Simulation summary

Within DFT-PBE, LaTaO4 in P-4m2 is found to have a calculated E_g of 2.0 eV.
CdZrSb2 in R3m was studied in DFT-PBEsol, where its V/N equals 26 Å3/atom.
Within DFT-PBE, ordered Ge0.5Si0.5O2 in P21 ([001]–[010] shear strain: +0.75%) is found to have an average electron effective mass of 0.59 mₑ.
MnMoP2 in P-3m1 was studied in WC, where its N(E) within ~0.2 eV of E_F equals 0.474 states/eV per atom, its avg. Fermi velocity v_F equals 3.953 10⁵ m/s, its spin polarisation in the vicinity of the Fermi level equals -2.90 % and its largest atomic spin magnetic moment equals 1.488 Bohr magnetons.
ordered Sc0.4Ga0.2Al0.4N in R-3m was studied in DFT-PBEsol (remark: without LO-TO splitting), where its highest phonon wavenumber at q = 0 (without LO–TO splitting) equals 738 cm^-1.
As measured, unstrained GaSe (P63/mmc) has a volume of 24.24 Å³/atom (diffraction). Within PET-OMAD-S+D3(BJ) (machine-learned potential), gamma-GaSe in R3m (ε_biax = -1% in the (0001) plane) is found to have a V/N of 23 Å3/atom.
Experiment gives LaCrGe3 (P63/mmc) a volume of 19.20 Å³/atom (295 K, diffraction). Within SCAN, LaCrGe3 in P63/mmc (remark: doubtful) is found to have a V/N of 19 Å3/atom.
Within rev-vdW-DF2, ScB3N4 in P-6m2 (same cell size and shape as AlB3N4) is found to have a mean NN distance of 1.565 Å and a Sc-site bond length averaged over the 3 nearest neighbours of 1.565 Å.